r2SCAN+D3 predicts that Ti<sub>3</sub>GeC<sub>2</sub> (P6<sub>3</sub>/mmc) has a bulk modulus K of 195 GPa. Measurements on it find a bulk modulus of 186 GPa (300 K, ultrasonic pulse echo).

SCAN predicts that auricupride (Cu<sub>3</sub>Au) has a bulk modulus K of 165 GPa. Experimentally, it has a bulk modulus of 152 GPa.

revPBE gives rutile zinc(II) fluoride (P4<sub>2</sub>/mnm) a bulk modulus K of 82 GPa. Experimentally, it has a bulk modulus of 105 GPa.

PBE+D3 predicts that UO2 (Fm-3m) has a bulk modulus K of 208 GPa. Experiment gives UO2 (Fm-3m) a bulk modulus of 202.1 GPa.

PBEsol, Reuss's bound at 300 K, on the crystal relaxed again in that gives L12 scandium trialuminide (Pm-3m) a bulk modulus K of 87 GPa. In the lab, ScAl3 (Pm-3m) shows a bulk modulus of 91.5 GPa (L12 ordered cubic, 298 K).

revTPSS predicts that C15 ZrFe<sub>2</sub> has a bulk modulus K of 167 GPa. As measured, ZrFe2 (Fd-3m) has a bulk modulus of 148.2 GPa (C15 Laves, polycrystal, corrected for porosity, ultrasonic pulse-echo).

PBEsol, Reuss's bound at 300 K, on the crystal relaxed again in that predicts that rock-salt RbCl (Fm-3m) has a bulk modulus K of 14 GPa. Measurements on it find a bulk modulus of 16.2 GPa (rock salt, single crystal, 295 K, adiabatic, ultrasonic pulse).

vdW-DF-cx predicts that zinc blende aluminum monophosphide (F-43m) has a bulk modulus K of 86 GPa. In experiments on it, the bulk modulus is 95 GPa.

revPBE+D3 predicts that antifluorite dimagnesium stannide has a bulk modulus K of 47 GPa. Measurements on Mg2Sn (Fm-3m) find a bulk modulus of 41 GPa.

HSE06 hybrid DFT predicts that orthorhombic chromium monoarsenide has a bulk modulus K of 101 GPa.

PBE+D3 gives hexagonal gallium mononitride a bulk modulus K of 181 GPa. Experiment gives GaN (P63mc) a bulk modulus of 210 GPa (hexagonal, Voigt average of measured single-crystal stiffnesses).

DFT (PBE) gives h-lutetium manganite (P6<sub>3</sub>cm) a bulk modulus K of 159 GPa.

r2SCANh predicts that HgIn<sub>2</sub>Te<sub>4</sub> (I-42m) has a bulk modulus K of 28 GPa. As measured, it has a bulk modulus of 29.9 GPa (defect stannite, single crystal, 77 K, ultrasonic).

revPBE+D3 gives zircon-type ZrSiO<sub>4</sub> a bulk modulus K of 214 GPa. Measurements on ZrSiO4 (I41/amd) find a bulk modulus of 233.3 GPa (zircon, 293 K, resonant ultrasound spectroscopy).

SCAN predicts that hexagonal chromium(I) hydride (P6<sub>3</sub>/mmc) has a bulk modulus K of 96 GPa. Experimentally, it has a bulk modulus of 248 GPa (298 K, DAC XRD compression).

revTPSS gives sodalite-type Ca<sub>4</sub>Al<sub>6</sub>WO<sub>16</sub> (I-43m) a bulk modulus K of 84 GPa. Experimentally, Ca4Al6WO16 (sodalite type) has a bulk modulus of 59 GPa.

PET-OMat, Reuss's bound at 300 K, on a structure that the potential relaxed and DFT didn't predicts that scheelite hafnium germanate has a bulk modulus K of 205 GPa. In experiments on it, the bulk modulus is 242 GPa.

DFT-LDA gives monoclinic indium orthoniobate a bulk modulus K of 186 GPa. As measured, InNbO4 (P2/c) has a bulk modulus of 179 GPa (wolframite).

HSE06 hybrid DFT gives theta-CuAl2 (I4/mcm) a bulk modulus K of 103 GPa. When it is measured, the bulk modulus is 117 GPa (powder, equation of state fit).

B3LYP predicts that NiSO<sub>4</sub>·H<sub>2</sub>O (C2/c) has a bulk modulus K of 61 GPa. In the lab, NiSO4·H2O (C2/c) shows a bulk modulus of 60 GPa (monoclinic kieserite type (alpha), high-pressure crystallography).

PBEsol, Reuss's bound at 300 K, on the crystal relaxed again in that gives wurtzite AlN (P63mc) a bulk modulus K of 195 GPa. Experiment gives it a bulk modulus of 220 GPa (wurtzite).

PET-MAD, Reuss's bound at 300 K, on a structure that the potential relaxed and DFT didn't gives Be3Al2Si6O18 (P6/mcc) a bulk modulus K of 172 GPa. Experiment gives Be3Al2Si6O18 (P6/mcc) a bulk modulus of 180 GPa (beryl, hexagonal, single crystal, single-crystal elasticity measurement).

vdW-DF-cx predicts that Ca<sub>4</sub>GdO(BO<sub>3</sub>)<sub>3</sub> (calcium gadolinium oxoborate) (Cm) has a bulk modulus K of 104 GPa.

BLYP gives zircon-type terbium(III) phosphate a bulk modulus K of 127 GPa.

AM05 predicts that Ca<sub>3</sub>Ga<sub>3</sub>TaSi<sub>2</sub>O<sub>14</sub> (calcium tantalum gallium silicate) (P321) has a bulk modulus K of 103 GPa.

HSE06 hybrid DFT predicts that yttrium gallium garnet (YGG) has a bulk modulus K of 173 GPa. As measured, it has a bulk modulus of 175 GPa (garnet, single crystal, from measured elastic constants, Brillouin scattering).

SCAN predicts that MgCu2-type CaAl<sub>2</sub> has a bulk modulus K of 60 GPa. Experiment gives it a bulk modulus of 47 GPa.

revPBE+D3 predicts that fcc metallic silver has a bulk modulus K of 118 GPa. In the lab, Ag (Fm-3m) shows a bulk modulus of 101.2 GPa (single crystal, from literature single-crystal elastic constants).

LAK predicts that LaPO4 (P21/c) has a bulk modulus K of 116 GPa. Measurements on LaPO4 (P21/c) find a bulk modulus of 99 GPa (monazite).

r2SCAN+D4 gives ScF3 (Pm-3m) a bulk modulus K of 100 GPa. In the lab, ScF3 (Pm-3m) shows a bulk modulus of 61 GPa (290 K, neutron powder diffraction).

revPBE+D3 predicts that Cu2CeSi2 (I4/mmm) has a bulk modulus K of 134 GPa. In the lab, Cu2CeSi2 (I4/mmm) shows a bulk modulus of 125 GPa.

vdW-DF-cx predicts that Be4B (P4/nmm) has a bulk modulus K of 132 GPa. Measurements on Be4B (P4/nmm) find a bulk modulus of 123 GPa (298 K, adiabatic).